First-principles data

Calculations on AgAuCaO₂ in C2/c, No. 15 with B1WC yield a calculated minimum direct band gap of 2.467 eV.
Experiment gives unstrained HfO2 (phase not stated) a smallest direct gap of 5.9 eV. With HSEsol, we obtain for HfO2 in Fm-3m (on the lattice of NpO2) a calculated minimum direct band gap of 4.750 eV.
With HSE, we obtain for Pb₄GeSe₂Te₃ in I4mm, No. 107 a calculated minimum direct band gap of 1.108 eV.
With HSE, we obtain for Ge2STe in Pmc21 a calculated minimum direct band gap of 1.109 eV.
Calculations on Pt₂ZrTeSe₅ in Cm, No. 8 with HSEsol yield a calculated minimum direct band gap of 1.176 eV and a hole conductivity effective mass (directional harmonic mean) of 0.521 mₑ.
Calculations on alpha-niobium(IV) oxide with HSE yield a calculated minimum direct band gap of 1.594 eV.
Calculations on MgZnSSe in R3m, No. 160 with HSE06@PBE yield a calculated minimum direct band gap of 2.985 eV.
Calculations on C₄H₆Se₄ in P2₁/c, No. 14 (on the lattice of C4H6S4) with HSE06+D3(BJ) yield a calculated minimum direct band gap of 1.194 eV.
With evGW0@r²SCAN, we obtain for Ge₄SeTe₃ in Pm, No. 6 (-1.6% uniaxial strain along [100]) a calculated minimum direct band gap of 0.434 eV.
Calculations on In3Ga5P7Sb in Pm with HSEsol yield a calculated minimum direct band gap of 0.234 eV.
Calculations on SiGeC₂ in P3m1, No. 156 (at 4 GPa) with HSE yield a calculated minimum direct band gap of 4.295 eV and a hole conductivity effective mass (directional harmonic mean) of 0.557 mₑ.
In the lab, HgBrI (alloy, Cmc21) at ambient pressure shows a band gap of 2.7 eV (approximate absorption edge from UV-vis diffuse reflectance). Calculations on HgBrI in Cmc2₁, No. 36 (at 4 GPa) with HSE06+D3 yield a calculated minimum direct band gap of 2.142 eV and a median energy of optical transitions of 6.373 eV.
Calculations on In₂Al₄P₃Sb₃ in P3m1, No. 156 with HSE12 yield a calculated minimum direct band gap of 0.496 eV.
Calculations on SiGe7 in P-4m2 (+3% uniaxial strain along [001]) with HSE yield a calculated minimum direct band gap of 0.837 eV.
With HSE, we obtain for Mg2ZrTiO6 in R3 (+3% biaxial strain in the (11-20) plane, other dimensions held) a calculated minimum direct band gap of 5.295 eV and a median energy of optical transitions of 8.911 eV.
Calculations on NiGeO₂ in P1, No. 1 (at 2 GPa) with SOGGA11-X (remark: doubtful) yield a calculated minimum direct band gap of 2.546 eV.
With HSE06+D3(BJ), we obtain for AsSe₂ in C2/m, No. 12 (at 2 GPa) a calculated minimum direct band gap of 1.391 eV.
With HSE, we obtain for H₄Hg₂N₂BrCl in Pmm2, No. 25 (+2.4% biaxial strain in the (001) plane) a calculated minimum direct band gap of 3.567 eV, a hole conductivity effective mass (directional harmonic mean) of 0.897 mₑ, an energy difference ΔE with respect to the unstrained lattice of 3.071 meV atom⁻¹ and an average in-plane normal stress (+ tensile, − compressive) of 1.173 GPa.
With r²SCAN+D3(BJ), we obtain for CH3F in P21/c (at 2 GPa) (remark: doubtful: the cells may differ in a second way, such as a distortion that only some of them made, so their differences needn't come from the stated change) a calculated minimum direct band gap of 7.820 eV.
Calculations on beryllium monosulfide (BeS) in P4₂/mnm, No. 136 with DFT-LDA yield a calculated minimum direct band gap of 4.765 eV.
Calculations on CaN₆ in Fddd, No. 70 (-3.6% biaxial strain in the (100) plane, other dimensions held) with r²SCAN yield a calculated minimum direct band gap of 3.790 eV.
Calculations on Ga₄In₃N₇ in R3m, No. 160 with HSEsol yield a calculated minimum direct band gap of 1.895 eV and a hole conductivity effective mass (directional harmonic mean) of 0.601 mₑ.
Calculations on C₄H₂₀Cl₆Ir₂O₆ in P1̄, No. 2 (-1.6% biaxial strain in the (001) plane) with r²SCANh yield a calculated minimum direct band gap of 3.432 eV.
With HSE, we obtain for Ca₅S₄Se in C2/m, No. 12 a calculated minimum direct band gap of 3.740 eV.
With HSE, we obtain for MgIn₂SiN₄ in I4̄2m, No. 121 (+0.8% biaxial strain in the (001) plane) a calculated minimum direct band gap of 2.671 eV, a hole conductivity effective mass (directional harmonic mean) of 0.913 mₑ, an energy difference ΔE with respect to the unstrained lattice of 0.839 meV atom⁻¹ and an average in-plane normal stress (+ tensile, − compressive) of 1.316 GPa.
Calculations on Cs₂Sb₂TeSe₃ in P1, No. 1 with GGA-PBEsol yield a calculated minimum direct band gap of 1.455 eV.
Calculations on Cu₄ZnCdGe₂S₂Se₆ in Cm, No. 8 with HSE yield a calculated minimum direct band gap of 1.080 eV.
Calculations on NaCd₂InS₄ in Cm, No. 8 (on the lattice of AgCd2InS4) with DFT-LDA yield a calculated minimum direct band gap of 1.234 eV.
Measurements on unstrained TiO2 (anatase, I41/amd) find a smallest direct gap of 3.5 eV. With SCAN0, we obtain for ramsdellite titanium(IV) oxide in Pnma, No. 62 (+1.2% uniaxial strain along [001]) a calculated minimum direct band gap of 5.328 eV.
Calculations on TaNbN₂ in Imm2, No. 44 (-3% biaxial strain in the (001) plane) with WC (remark: doubtful: the gap is so narrow that the bands may be crossed or inverted) yield a calculated minimum direct band gap of 0.983 eV.
With DD-r²SCANH, we obtain for MgZn3Se4 in P-43m a calculated minimum direct band gap of 3.060 eV.
Experimentally, SiO2 (P42/mnm) has an optical gap of 8.75 eV (single crystal, 290 K, optical absorption threshold). With evGW0@r²SCAN, we obtain for α-cristobalite SiO2 in P41212 a calculated minimum direct band gap of 9.289 eV.